Simulation summary

We ran PET-OMAD-S (machine-learned potential) on Pt3NiAl4 (R3) (-0.5% biaxial strain in the (0001) plane) (remark: without LO-TO splitting) and found that its highest phonon wavenumber at q = 0 (without LO–TO splitting) is 368 cm^-1.

When Ga<sub>3</sub>PAs<sub>2</sub> (Cm) (-1% [010] uniaxial strain) is calculated with GFN1-xTB (tight binding) (remark: without LO-TO splitting), the highest phonon wavenumber at q = 0 (without LO–TO splitting) is 317 cm^-1.

When copper sulfide (CuS) (P4<sub>2</sub>/mmc) is calculated with DFT (LDA) (remark: without LO-TO splitting), the highest phonon wavenumber at q = 0 (without LO–TO splitting) is 367 cm^-1. As measured, CuS (P63/mmc) has a highest zone-centre phonon of 475 cm⁻¹ (film, Raman spectroscopy).

We ran DFT (PBEsol) on cubic perovskite SrZrO<sub>3</sub> (remark: without LO-TO splitting) and found that its highest phonon wavenumber at q = 0 (without LO–TO splitting) is 570 cm^-1.